Simulation summary

β-H$_2$CoO$_2$ (+1.6% biaxial strain in (0001), no Poisson relaxation) was studied in optB88-vdW, where its computed band-gap energy equals 0.0 eV.

Within r2SCAN, orthorhombic AgAl$_3$ (space group Cmmm, #65) (at the lattice parameters of CuAl$_3$) is found to have a computed band-gap energy of 0.0 eV.

Within GW (G0W0@PBE), trigonal Al$_3$P$_2$As (space group P3m1, #156) is found to have a computed direct band gap of 3.129 eV.

Within PET-MAD-S 1.6+D3(BJ) (machine-learned potential), tetragonal Cs$_2$LiInCl$_6$ (space group P4/mmm, #123) (uniaxial [110] strain of +3.6%) is found to have an E$_{strain}$ of 4.487 meV per atom and a longitudinal stress in uniaxial tension (+) or compression (−) of 1.412 GPa.

CoTiNiAl (space group Pmmm) was studied in PBEsol, where its near-Fermi-level density of states (DOS, window half-width ≈ 0.2 eV) equals 0.778 states/eV per atom, its mean carrier speed at the Fermi energy equals 3.376 10⁵ m/s, its directionally averaged bare plasma frequency equals 4.673 eV and its ρ × λ (directional average) equals 8.705 10⁻¹⁶ Ω m².

Within PBE, tetragonal manganese dioxide (space group P4$_2$nm, #102) is found to have a volume per atom of 9 Å3/atom. As measured, MnO2 (P42/mnm) has a volume of 9.24 Å³/atom (diffraction).

Within LAK, CaMn5Ir2 (space group Amm2) is found to have a magnetic moment of 2.6 μB/atom.

tetragonal ordered In$_{0.5}$Al$_{0.5}$Sb (space group P-4m2, #115) (uniaxial [100] strain of +1%) was studied in PBE+D3(BJ), where its lowest zone-centre optic mode frequency (negative when imaginary) equals 47.91 cm-1.

AlPO4 (space group I-4) (-2.25% biaxial strain in the (001) plane) was studied in PBEsol, where its computed band-gap energy equals 5.8 eV. When unstrained AlPO4 (phase not stated) is measured, the optical gap is 8.1 eV.

monoclinic ordered Sb$_2$Te$_{0.75}$Se$_{2.25}$ (space group Pm, #6) was studied in r²SCAN+D4 (remark: doubtful: it includes the strain energy of another functional's geometry), where its E$_f$ equals -0.2 eV atom⁻¹.

A sheet of GaTe was studied in MS2, where its CBM depth below vacuum equals 3.7 eV.

Within GLLB-SC, hexagonal K$_6$ZnTe$_4$ (space group P6$_3$mc, #186) ((0001) biaxial strain, ε = +2%) is found to have a computed direct band gap of 3.609 eV.